DFT results

| compound | symmetry | case | functional | remark | result | experiment |
|---|---|---|---|---|---|---|
| KZrTe2 | R3m | - | PBEsol | - | E_f -1.0 eV atom⁻¹ | - |
| CrPt5 | - | (010)-oriented slab, about 12 Å thick, with Ni for the outermost Pt | LDA | - | density of electronic states g(E) within roughly 0.2 eV on either side of the Fermi level 1.432 states/eV per atom; spin polarization near the Fermi level 48.59 %; highest spin magnetic moment among all atomic sites 1.990 μB | - |
| In2AlSb3 | Cmc2_1 | - | r²SCAN | doubtful: it includes the strain energy of another functional's geometry | E_f 0.0 eV atom⁻¹ | - |
| ZrPdSb | Pnma | (001) surface, 4.0 Å film | r²SCAN | - | vacuum work function 3.9 eV | - |
| ilmenite-type ZnSnO3 | - | - | HSE06 | - | theoretical widest DOS gap near the Fermi level EF 3.422 eV; theoretical E_gap (HOMO-LUMO) 3.422 eV | band gap = 3.7 eV (powder, optical absorption) |
| GaAlAsSb(100) surface | Pmm2 | 18.8 Å film | TASK | - | EA 3.6 eV | - |
| LaO2(010) surface | C2/m | 6.1 Å film | PBEsol | - | EA 1.2 eV | - |
| KTaO3 | Amm2 | - | PBEsol | - | polycrystalline shear modulus in the Voigt-Reuss-Hill approximation 128.6 GPa; VRH Young's modulus 318.7 GPa; ν_VRH 0.239; polycrystalline P-wave velocity 7.318 km/s; transverse wave speed cT in a polycrystalline solid 4.284 km/s; Debye characteristic temperature from elastic data 606.1 K | KTaO3 (Pm-3m): shear modulus = 124 GPa, Young's modulus = 316 GPa, Poisson's ratio = 0.27; KTaO3 (cubic perovskite, Pm-3m): Debye temperature = 594 K (from elastic constants, low-temperature limit) |
| Nb4AlC3 | P63/mmc | Li substituting for Nb (3-fold site), 12.5% Li | r²SCAN | - | density of electronic states g(E) within roughly 0.4 eV on either side of the Fermi level 0.303 states/eV per atom | - |
| Ti5Te8 | C2/m | neutral vacant Te site (Va_Te) (site 1 of 3), 26-atom cell | r²SCAN | - | avg. 1NN radial relaxation around the defect (+ outward, − inward) 0.399 angstrom; largest displacement of a host atom 0.436 angstrom | - |
| Cd4ZnS4Te(11-20) surface | R3m | 8.3 Å film | HISS+SOC | - | ionization potential 6.2 eV | - |
| CaC4O4 | I41/amd | neutral C vacancy (2-fold site), 36-atom cell | PBEsol | - | net spin magnetisation per cell 2 μB; highest spin magnetic moment among all atomic sites 0.606 μB | - |
| SrBi2O4 | C2/m | Mg substituting for Bi (Mg_Bi) (site 2 of 2), 1 in 8 | r²SCAN | - | net spin magnetisation per cell 1 μB; highest spin magnetic moment among all atomic sites 0.787 μB | - |
| Au3InSbBi | P2_1/m | - | PBEsol | - | unit cell dimension a 7.401 angstrom; b 4.089 angstrom; cell parameter along the c axis 8.851 angstrom; density ρ 12.86 g/cm3; mean nearest-neighbor separation 2.814 angstrom; lattice angle β of the conventional cell 91.68 degrees | - |
| RuCo2Ni2RhAl6 | Pmm2 | - | HSE06 | - | atomic volume 12 Å3/atom | - |
| Pd3NiSi4 | Pm | neutral vacant Pd site (Va_Pd) (site 2 of 3), 32-atom cell, from the pure elements | MS0 | doubtful: it includes the strain energy of another functional's geometry | defect formation enthalpy ΔHf 2.6 eV | - |
| Co4Pt5Cu(110) surface | P4/mmm | 7.6 Å film | r²SCAN | - | magnetic moment per atom 1.0 μB per atom | - |
| 1T-VS2 | - | Br substituting for S (Br_S), 1 in 18 | rVV10 | - | substitutional energy -0.5 eV | - |
| Pd3Se2 | R3 | P substituting for Se (P_Se), 1 in 14 | HSE06 | - | density of electronic states g(E) within roughly 0.4 eV on either side of the Fermi level 0.311 states/eV per atom | - |
| Ta3AgAu | I4mm | - | SevenNet-l3i5 (machine-learned potential) | - | polycrystalline shear modulus in the Voigt-Reuss-Hill approximation 35.63 GPa; VRH Young's modulus 99.45 GPa; excess enthalpy over a mechanical mixture of I4/mmm Ta3Ag2 and I4/mmm Ta3Au2 2.689 meV per atom; ν_VRH 0.396; polycrystalline P-wave velocity 3.660 km/s; transverse wave speed cT in a polycrystalline solid 1.521 km/s | - |
| Fe2Co(001) surface | Fmmm | 17.8 Å film | PBEsol | - | surface energy 2.8 J m⁻² | - |
| CaBiO2I | I4mm | (100) surface, 9.9 Å film | PBEsol | - | surface energy 0.8 J m⁻² | - |
| Cu2HgSiS4 | Pmn21 | Mn substituting for Hg, 1 in 4 | r²SCAN+rVV10 | - | net spin magnetisation per cell 5 μB; highest spin magnetic moment among all atomic sites 4.325 μB | - |
| Au6Cu5In | - | (001) film, about 13 Å thick ({110} on the underlying cubic axes), with Pt for the outermost Au | N12 | - | vacuum work function 4.7 eV | - |